Crystal & Symmetry & System & Functional & Result & expt. \\
\hline
orthorhombic Ag-Cu-Al compound AgCuAl & Imm2, #44 & uniaxial [001] strain of +3%, laterally clamped & PBE & average DOS within approximately ±0.2 eV of the Fermi level 0.246 states/eV per atom; ⟨vF⟩ 10.89 10⁵ m/s; E_strain 4.905 meV per atom; stress along the uniaxial loading direction (positive for tension) 3.536 GPa & - \\
monoclinic Si2CGe & Pm, #6 & +1.6% [001] uniaxial strain & PBEsol & cell parameter a 5.760 Å; cell length b 3.438 Å; lattice parameter c 6.232 Å; mass density 3.789 g/cm^3; average nearest-neighbor distance ⟨dNN⟩ 2.056 Å; smallest first-neighbour distance of silicon 1.920 Å & - \\
orthorhombic Fe-Ni compound FeNi2 & Cmmm, #65 & - & PBEsol & magnetic moment per atom 1.32 μB per atom & FeNi2 (alloy, Fm-3m): saturation moment per atom = 1.444 μB (2 K, SQUID) \\
orthorhombic Fe-Co-Ni compound Fe4Co3Ni & Pmm2, #25 & - & WC & theoretical band-gap energy 0.00 eV & - \\